{"formula": "Sn2GaKSe6", "sg": "P1, No. 1", "xc": "HSE", "computed Eg^dir [eV]": 2.30}
{"formula": "MnSr2I4F2", "sg": "P-4m2, No. 115", "xc": "r²SCAN", "r2SCAN saturation magnetization μ_0M_s [T]": 0.00}
{"formula": "GaMg2LiS4", "sg": "I-42m, No. 121", "xc": "r²SCAN", "mean atomic volume [A^3/atom]": 21.4}
{"formula": "Ga2Ru2Ac", "sg": "I4/mmm, No. 139", "xc": "GGA-PBEsol", "mean atomic volume [A^3/atom]": 19.0}
{"formula": "SnGaBaH", "sg": "P3m1, No. 156", "xc": "HSE", "computed Eg^dir [eV]": 0.81, "crystallographic density Dx [g cm⁻³]": 5.61, "ΔE vs. competing phases [meV/atom]": -21}
{"formula": "Sn2CuEu", "sg": "Cmcm, No. 63", "xc": "r²SCAN", "enthalpy of formation [eV per atom]": -0.49}
{"formula": "SnBaS2", "sg": "C2/c, No. 15", "xc": "r2SCAN+rVV10", "enthalpy of formation [eV per atom]": -1.48}
{"formula": "OsTh2GdSb2", "sg": "P63/mmc, No. 194", "xc": "r2SCAN+rVV10", "crystallographic density Dx [g cm⁻³]": 10.11, "ΔE vs. competing phases [meV/atom]": 201, "cohesive energy per atom [eV per atom]": 5.92, "Fermi-level density of states [per eV per atom]": 0.48}
{"formula": "PdRbPS4", "sg": "I4/mcm, No. 140", "xc": "GGA-PBE", "computed Eg^dir [eV]": 1.57}
{"formula": "SrGe4O9", "sg": "P321", "xc": "HSE", "computed E_gap [eV]": 5.22}
{"formula": "rocksalt LuS", "xc": "GGA-PBE", "computed E_gap [eV]": 0.00}
{"formula": "CoY", "sg": "R-3m, No. 166", "xc": "r²SCAN", "mean atomic volume [A^3/atom]": 22.9}
{"formula": "TaTeBr3", "sg": "P2/c", "xc": "r2SCAN+D4", "remark": "the crystal is unstable", "energy required to release solid Br [eV per atom]": 0.91}
{"formula": "Hf2Nb3Co5", "sg": "R-3m", "xc": "r²SCAN", "crystallographic density Dx [g cm⁻³]": 10.22, "ΔE vs. competing phases [meV/atom]": 21, "cohesive energy per atom [eV per atom]": 5.79, "Fermi-level density of states [per eV per atom]": 0.52}
{"formula": "In5CoY", "sg": "P4/mmm, No. 123", "xc": "r²SCAN", "mean atomic volume [A^3/atom]": 22.0}
{"formula": "Tl4CO3Cl2", "sg": "Amm2, No. 38", "xc": "HSE", "computed Eg^dir [eV]": 2.91}
{"formula": "BiAuRb2", "sg": "P63/mmc, No. 194", "xc": "r2SCAN+rVV10", "net magnetization [μB per atom]": 0.00}
{"formula": "Bi2PtPdLa2", "sg": "R3m, No. 160", "xc": "HSE06 with spin-orbit coupling", "SOC-induced band gap narrowing (HSE06) [eV]": 0.21}
{"formula": "Rb(HF)F·H2O", "sg": "Pc", "xc": "r²SCAN", "electronic contribution to the dielectric constant from r2SCAN": 2.01}
{"formula": "WC-type ZrS", "sg": "P-6m2", "xc": "r²SCAN", "bulk modulus B [GPa]": 147}
{"formula": "PdNi3Ti4", "sg": "Amm2, No. 38", "xc": "r²SCAN", "crystallographic density Dx [g cm⁻³]": 7.10, "ΔE vs. competing phases [meV/atom]": 53, "cohesive energy per atom [eV per atom]": 4.99, "Fermi-level density of states [per eV per atom]": 0.91}
{"formula": "TmMgSn", "sg": "I4/mmm", "xc": "r²SCAN", "remark": "4f levels left out", "computed E_gap [eV]": 0.00}
{"formula": "β-BiCsS2", "xc": "r2SCAN+rVV10", "mean atomic volume [A^3/atom]": 34.5}
{"formula": "KFeS2", "sg": "C2", "xc": "r²SCAN", "enthalpy of formation [eV per atom]": -0.92}
{"formula": "rutile FeF2", "sg": "P42/mnm, No. 136", "xc": "r2SCAN+U fit to orders", "spin-wave bandwidth (total-energy mapping method) [meV]": 11, "Curie–Weiss temperature ΘCW from exchange parameters fitted to magnetic orderings [K]": -73, "magnon velocity from energy mapping [km/s]": 3.3, "Néel temperature in the mean-field approximation from a fit to the energies of magnetic configurations [K]": 76, "expt.": "highest magnon energy = 9.79 meV (by inelastic neutron scattering), Curie-Weiss temperature = -117 K (rutile, Curie-Weiss fit above about 100 K)"}
{"formula": "OsThC6", "sg": "P6/mmm, No. 191", "xc": "r2SCAN+rVV10", "mean atomic volume [A^3/atom]": 12.1}
{"formula": "SnCo2Zr2", "sg": "P4/mbm, No. 127", "xc": "GGA-PBE", "mean atomic volume [A^3/atom]": 17.1}
{"formula": "Pt2C2O2Cl3", "sg": "P1, No. 1", "case": "spin-paired calculation", "xc": "r2SCAN+D4", "crystallographic density Dx [g cm⁻³]": 5.22}
{"formula": "ThBaS6", "sg": "Pm-3, No. 200", "xc": "HSE", "computed Eg^dir [eV]": 1.87}
{"formula": "InCs2Br5", "sg": "Cmcm, No. 63", "xc": "r2SCAN+rVV10", "mean atomic volume [A^3/atom]": 39.4}
{"formula": "ZrTiCr4", "sg": "P63mc", "xc": "r²SCAN", "enthalpy of formation [eV per atom]": 0.17}
{"formula": "Na2P3", "sg": "C2/m, No. 12", "xc": "r2SCAN+rVV10", "crystallographic density Dx [g cm⁻³]": 2.13, "cohesive energy per atom [eV per atom]": 3.00}